crystal & symmetry & system & method & remark & result & lab value \\
\hline
spinel MgO4Ti2 & - & ε_[001] = +2%, uniaxial & vdW-DF-C09 & - & lowest Γ-point phonon frequency excluding acoustic modes (imaginary reported as negative) 167.7 cm^-1 & - \\
NiAs-type ScTe & P63/mmc & +3% uniaxial strain along [11-20], other dimensions held & TM & - & mean density of states in a window of roughly ±0.2 eV centred on EF 0.806 states/eV per atom; uniaxial stress (tension positive) 2.853 GPa & - \\
MgSe & P42/mnm & +2.25% shear strain between [001] and [110] & DFT-r2SCAN & - & theoretical Eg 3.29 eV & unstrained MgSe (zinc blende, F-43m): band gap 4.05 eV (300 K) \\
Ba2NF & R-3m & +2.4% biaxial strain in the (0001) plane & DFT-r2SCAN & doubtful & one-third of the trace of the high-frequency dielectric tensor 4.856; directionally averaged long-wavelength refractive index 2.204 & - \\
Ba2BiNbO6 & R-3, no. 148 & ε_biax = +2% in the (0001) plane & r2SCAN+D3(BJ)-ATM & without LO-TO splitting & highest Γ-point phonon frequency 733 cm^-1 & - \\
Lu3S2Te & P-3m1, no. 164 & - & PET-OMat-S (machine-learned potential) & - & lowest Γ-point phonon frequency excluding acoustic modes (imaginary reported as negative) 74.45 cm^-1 & - \\
C54 Si2Ti & - & ε_[100] = +1.2%, uniaxial & DFT-PBEsol & - & volume per atom 13.9 Å³ per atom & unstrained Si2Ti (Fddd): volume 14.14 Å³/atom (diffraction) \\
O6PbPdPt2 & Cmmm, no. 65 & - & DFT-PBEsol & - & volume per atom 12.4 Å³ per atom & - \\
Rb2Li2SiO4 & C2/m & - & DFT-PBEsol & - & electron band mass 0.37 m_0 & - \\
Ru2Si3 & P63/mmc, no. 194 & - & DFT-PBEsol & - & lowest Γ-point phonon frequency excluding acoustic modes (imaginary reported as negative) 93.96 cm^-1 & - \\
Ca2IrN2Rh & Pmmm, no. 47 & - & HSE03+SOC & - & mean density of states in a window of roughly ±0.4 eV centred on EF 0.301 states/eV per atom & - \\
Co3MoRh3Ti & P-4m2, no. 115 & - & BLYP & - & theoretical Eg 0.00 eV & - \\